Cs2LiCoF6 (space group R-3m), ε_biax = -1% in the (0001) plane / PBEsol / cell length a: 6.036 Å / c: 29.12 Å / density: 4.833 g/cm3 / average nearest-neighbor distance: 2.170 Å / shortest bond length from Cs to its first coordination sphere: 3.004 Å / longest Cs–X distance (X = first-shell neighbor): 3.107 Å
iron tetraboride (space group Pnnm) / PBEsol / cell length a: 4.469 Å / b-axis lattice constant: 5.264 Å / c: 2.992 Å / density: 4.676 g/cm3 / average nearest-neighbor distance: 1.758 Å / shortest bond length from B to its first coordination sphere: 1.700 Å; vs measured: a = 4.579, b = 5.298, c = 2.999 Å (diffraction, on the paper's own axes)